Calculated properties

Formula, Space group, System, observed, Functional, Remark, Result
calcite CaCO3, R-3c, -, formation enthalpy = -1210 kJ/mol (298 K), HSE06+D3, -, E_form -2.41 eV/atom
CdI2-type GeI2, -, -, band gap = 2.59 eV (optical measurement), "r²SCAN+rVV10, corrected for spin-orbit coupling", -, calculated smallest direct gap 2.05 eV
pyrite-type MnSe2, Pa-3, -, "ordered moment = 5 μB (pyrite, for Mn)", HSEsol, -, Mn spin moment 4.43 μB
Zn2MoO4(SeO3), P21, geometry optimized with r2SCAN, -, r²SCAN0, -, calculated E_gap 6.33 eV
tungsten chloride (WCl6), R-3, -, "formation enthalpy = -593.7 kJ/mol, or -0.879 eV/atom (298.15 K)", BEEF-vdW, -, E_form -1.01 eV/atom
Ba4Ge3S9Cl2, P63, -, -, optB88-vdW, -, E_form -1.53 eV/atom
Sr(N3)2, Fddd, -, -, B3LYP, -, calculated E_gap 5.30 eV
Pb5Ge3O11, P3, -, volume = 16.76 Å³/atom (diffraction), r²SCAN0, -, mean atomic volume 17.1 A^3/atom
Ta2AlC MAX phase, P63/mmc, -, "shear modulus = 121 GPa (211 MAX phase), Young's modulus = 292 GPa (polycrystal, experiment), Poisson's ratio = 0.2 (211 MAX phase)", HSE06, -, G_iso 129 GPa; Young's modulus of a randomly oriented polycrystal 320 GPa; isotropic Poisson ratio ν 0.241; c11 351 GPa; c12 134 GPa; c13 132 GPa
cubic Laves phase HoIr2, -, -, a = 7.49 Å (diffraction), vdW-DF3-opt2, -, lattice constant a 7.508 Å
barium manganese antimonide (BaMn2Sb2), I4/mmm, -, "band gap = 0.41 eV (tetragonal ThCr2Si2-type, four-probe electrical resistivity)", HSE06+D3, D3 may have made this false, calculated E_gap 0.61 eV
niobium selenide (NbSe3), P21/m, -, -, HSE06+D3, -, lattice constant a 9.764 Å; b 3.430 Å; unit-cell parameter c 15.131 Å; interaxial angle β 107.82 deg
β-Ge3N4, P63/m, -, -, vdW-DF3-opt2, -, calculated smallest direct gap 1.96 eV
2-MnP4, -, -, "a = 5.861, b = 5.104, c = 5.836 Å (diffraction, on the paper's own axes)", GGA-PBE, -, "b 5.836 Å; unit-cell parameter c 5.868 Å; lattice angle α 107.31 deg; interaxial angle β 115.84 deg; unit cell angle ∠(a, b) 93.76 deg"
intermetallic GdAg2, I4/mmm, -, a = 3.726 Å (C11 type), r²SCAN, -, lattice constant a 3.743 Å; unit-cell parameter c 9.313 Å
wolframite-type ZnWO4, -, -, refractive index = 2.2, GGA-PBE, "of the electrons alone, at long wavelengths", n 2.29; birefringence Δn 0.181